First-principles data

Ba3Zn2As4 [C2/m] by DFT-PBEsol -> volume 27 Å³/atom; vs experimental value: volume 28.08 Å³/atom (296 K, diffraction)